DFT-r2SCAN predicts that KAu4Sn2 [I4/mcm, #140] has a theoretical band gap of 0.00 eV. Experiment gives Co (Fm-3m) a volume of 11.13 Å³/atom (291 K, diffraction). DFT-r2SCAN gives face-centered cubic cobalt a volume of 10.8 Å3/atom. r2SCAN+rVV10 predicts that CaZn2F6 [P-31m, #162] has an elongation of the equilibrium crystal habit of 1, a flatness of the Wulff polyhedron of 1.079, a Wulff-averaged surface energy of 0.70 J m-2, a 5 nm particle formation energy of -3.086 eV atom⁻¹ and a Wulff crystal sphericity of 0.93. r2SCAN+rVV10 gives Ag16Cd7Ge8WTe8Se24 [P1, #1] a G-modulus of 11 GPa and an E-modulus of 29 GPa. r2SCAN+rVV10 gives Rb2RuONBr5 [Pnma] a volume of 27.7 Å3/atom. DFT-r2SCAN predicts that RuZn8Ge7As12P4 [P1, #1] has a theoretical band gap of 0.49 eV. DFT-r2SCAN gives the (017) surface plane of Sr3Cu4Ge4 [Immm, #71] a surface energy γ of 0.82 J m-2. DFT-HSE06 gives cadmium orthovanadate [Pmc21, #26] a theoretical lowest direct bandgap of 4.40 eV. DFT-r2SCAN gives the (31-1) surface of Hf2Ti2C3 [C2/m] (remark: on (31−1), with the saddle 0.55 eV below the gas) a r2SCAN activation energy for H2O dissociation from the gas phase of 0.00 eV. Measurements on Ba2CaWO6 (I4/m) find a band gap of 3.6 eV (powder, diffuse reflectance). TASK predicts that double perovskite barium calcium tungstate [Fm-3m, #225] has a theoretical band gap of 3.85 eV. band alignment (HSE06, as a correction to r2SCAN) gives the (010) surface plane of TbMg4O(BO3)3 [Cm, #8] (remark: from the mean of two faces 0.9 eV apart; a learned potential puts a cut that couldn't be used 0.34 J/m² lower; the crystal distorts in a learned potential; 4f levels left out) a HSE06 conduction band offset relative to GaN of 1.19 eV, a HSE06 hole injection barrier from GaN of 1.50 eV and a lower of the electron and hole barriers from GaN (HSE06, most stable facet) of 1.19 eV. r2SCAN+rVV10 predicts that TiV2Mo [Immm, #71] has a volume of 14.7 Å3/atom. DFT-r2SCAN gives AgPN2 [I-42d, #122] a volume of 11.0 Å3/atom. Experimentally, Cu2MnIn (Fm-3m) has a volume of 15.02 Å³/atom (diffraction). DFT-r2SCAN predicts that full-Heusler Cu2MnIn has a volume of 14.7 Å3/atom. rev-vdW-DF2 gives Ge3TeSe2 [P3m1, #156] a magnetic moment of 0.00 μ_B/atom. DFT-r2SCAN gives La2Fe2Co15 [R-3m, #166] a largest atomic magnetic moment of 2.94 Bohr magnetons, a J_s of 1.41 T, a magnitude of the spin polarization at the Fermi level of 58 % and a magnetic energy difference ΔE = E_other − E_FM (lowest-energy other order) of 118 meV per magnetic atom. DFT-r2SCAN gives Rb5YO4 [Pbca, #61] a magnetic moment of 0.00 μ_B/atom. DFT-r2SCAN gives the (111) surface plane of nickel monophosphide [Pbca, #61] (spin-paired calculation) a work function φ of 5.12 eV. DFT-r2SCAN predicts that a neutral vacancy on the O sublattice in Ti3SnO8 [Cmmm, #65] (in the oxygen-rich limit) has a defect formation enthalpy ΔH_f of 4.00 eV. r2SCAN+rVV10 predicts that Sr2Mg3Al [P63/mmc] has a volume of 28.8 Å3/atom. rev-vdW-DF2 gives RbInTe [Pnma, #62] an E_form of -0.62 eV atom⁻¹. DFT-r2SCAN predicts that the (110) surface plane of pyrochlore scandium disilicate [Fd-3m, #227] (remark: may be polar) has a surface energy γ of 1.87 J m-2. DFT-r2SCAN predicts that the (411) surface plane of Nb5GaSn2 [I4/mcm, #140] has a surface energy γ of 1.97 J m-2. DFT-r2SCAN gives VRhP [Pnma] a G-modulus of 110 GPa and an E-modulus of 280 GPa.